DFT results

GGA-PBEsol run on palladium finished: V/N = 14.6 Å³ per atom; vs experiment: volume = 14.71 Å³/atom (diffraction)
DFT-LDA run on VTaO4 (space group Cmmm, No. 65), biaxially strained by +1% in the (100) plane finished: density of states within about 0.2 eV of the Fermi energy = 0.634 states/eV per atom, spin polarisation near the Fermi level = 92.71 %, highest spin moment of any atom = 1.594 Bohr magnetons